Task: estimate the rVV10 result for MnCa2O3Br (P4/nmm, no. 129) (remark: not the ground state).
Answer: elastic stiffness c13 31.18 GPa, elastic stiffness c33 51.26 GPa, elastic stiffness c44 26.47 GPa, largest single-site spin moment (m_max) 3.229 Bohr magnetons and Poisson's ratio (Voigt–Reuss–Hill average) 0.252

Task: estimate the vdW-DF3-opt2 result for AlGa2B2N5 (R3m, no. 160) (3 GPa).
Answer: electron effective mass m* 0.43 m₀

Q: What does rev-vdW-DF2 give for MoSnS2Te2 (P-3m1)?
A: The enthalpy of formation is -0.3 eV per atom.

Task: estimate the PET-OMat-S (machine-learned potential) result for CsKHgPb (Ama2) (remark: without LO-TO splitting).
Answer: highest phonon wavenumber at q = 0 (without LO–TO splitting) 122 cm⁻¹

Task: estimate the DFT-r2SCAN result for AuIr2CoY2 (C2/m, no. 12).
Answer: density of states within about 0.2 eV of the Fermi energy 0.574 states/eV per atom, degree of spin polarisation around E_F -21.36 % and largest single-site spin moment (m_max) 1.870 Bohr magnetons

Q: What does MS2 give for an isolated sheet of CoI2 (fixed CdI2 cell)?
A: The largest single-site spin moment (m_max) is 2.461 Bohr magnetons.

Task: estimate the SevenNet-0 (machine-learned potential) result for Ga2In2PSb3 (P3m1, no. 156) (-1.6% isotropic strain within the (0001) plane).
Answer: strain energy per atom 2.899 meV atom⁻¹ and mean in-plane normal stress in the tension-positive convention -0.963 GPa

Q: What does r²SCAN+rVV10 give for ReTe2Cl12 (P-1, no. 2) (ε_[001] = -1.2%, uniaxial)?
A: The volume is 27 A^3/atom.
In the lab, unstrained ReTe2Cl12 (R-3) shows a volume of 28.20 Å³/atom (diffraction).

Q: What does N12 give for SnAu2SrBa (Cm, no. 8) (remark: doubtful: it includes the strain energy of another functional's geometry)?
A: The enthalpy of formation is -0.6 eV per atom.

Q: What does SevenNet-0 (machine-learned potential) give for Co7Ru (Pmmm, no. 47) (remark: without LO-TO splitting)?
A: The highest phonon wavenumber at q = 0 (without LO–TO splitting) is 277 cm⁻¹.

Task: estimate the DFT-r2SCAN result for Mo2TaHfO8 (C2/m, no. 12).
Answer: average Mo-site bond length (6 nearest neighbors) 2.068 Å

Q: What does DFT-r2SCAN give for In2Y6O (Fm-3m, no. 225)?
A: The Poisson's ratio (Voigt–Reuss–Hill average) is 0.274, the longitudinal acoustic velocity (polycrystalline average) is 4.407 km/s, the isotropic aggregate V_S is 2.458 km/s and the Debye temperature derived from elastic moduli is 277.7 K.